Crystal, Symmetry, System, Theory, Remark, Result, measured
cubic HfRu2Ge, "Fm-3m, no. 225", "substitutional Sb impurity at the Ge site, 1 out of 8", DFT-PBEsol, -, density of states within about 0.4 eV of the Fermi level 0.452 states/eV per atom, -
TiV2Mo, -, "thin (110)-oriented layer, roughly 9 Å in thickness, outermost Ti sites occupied by Ta", DFT (r2SCAN), -, theoretical band gap 0.0 eV, -
orthorhombic YAlO3, "Pnma, no. 62", "(001) slab, 10.3 Å slab", hybrid DFT (HSE06), -, ionization energy 7.0 eV, -
ST12 Ge, -, "(100) slab, film thickness: 8.9 Å, termination: H", DFT-PBEsol, -, ionization energy 4.9 eV, -
triclinic Mg7CoGe6O21, "P1, no. 1", distant pair, hybrid DFT (HSE06), -, theoretical gap between filled and empty levels 2.852 eV; net spin moment of the cell 2 μB; largest spin moment on one atom 1.219 μB, -
rhombohedral ScSnO2, "R-3m, no. 166", "(11-20) slab, 4.8 Å slab", DFT-PBEsol, -, surface energy 1.3 J/m², -
tetradymite-type Sb2SeTe2, -, "substitutional W impurity at the Sb site, 1 out of 14", optB88-vdW, "doubtful: the moment doesn't fit the electron count, so bands are partly filled on this k-mesh", theoretical widest gap near the Fermi level 0.224 eV; theoretical gap between filled and empty levels 0.000 eV, "undoped Sb2SeTe2 (R-3m): band gap 0.34 eV (296 K, optical transmission)"
In3PAs2, Cm, "neutral In vacancy (site 5 of 6), 36-atom cell", B1WC, doubtful, net spin moment of the cell 1.001 μB, -
monoclinic Hf3VS2Se6, "Cm, no. 8", "atomically thin sheet, 1-layer", r²SCAN+D3(BJ), -, work function 5.9 eV, -
bcc W, -, "La at a substitutional site, 1 out of 32", optB88-vdW, doubtful: it includes the strain energy of another functional's geometry, substitution energy 4.0 eV, -
trigonal Sr3MnNi2O9, "P-3m1, no. 164", -, hybrid DFT (HSE06), -, density of states within about 0.4 eV of the Fermi level 0.290 states/eV per atom; spin polarisation near the Fermi level 88.60 %; largest spin moment on one atom 2.940 μB, -
rhombohedral Sc4Au3In, "R-3m, no. 166", "(11-20) slab, 9.6 Å slab", hybrid DFT (HSE06), doubtful: it includes the strain energy of another functional's geometry, surface energy 1.1 J/m², -